| formula | space group | theory | ΔH_f [eV atom⁻¹] | lab value |
|---|---|---|---|---|
| 2H-MoTe2 | No. 194 | r²SCAN+rVV10 | -0.31 | MoTe2 (P21/m): formation enthalpy = -84 kJ/mol (powder, 298.15 K, quoted from O'Hare and Hope) |
| In7Ga24VN32 | No. 215 | r²SCANh | -0.50 | - |
| double perovskite NiMnIn2O6 | - | r²SCAN+U | -1.75 | - |
| YbB4 | P4/mbm | r²SCAN+rVV10 | -0.60 | - |
| W15Mo16Bi | No. 216 | r2SCAN | 0.09 | - |
| Lu3Ir3Ga8 | No. 71 | r2SCAN | -0.69 | - |
| ZrOSe | No. 198 | HSE06 | -2.54 | - |
| LiCuIn2S4 | No. 82 | r2SCAN | -0.89 | - |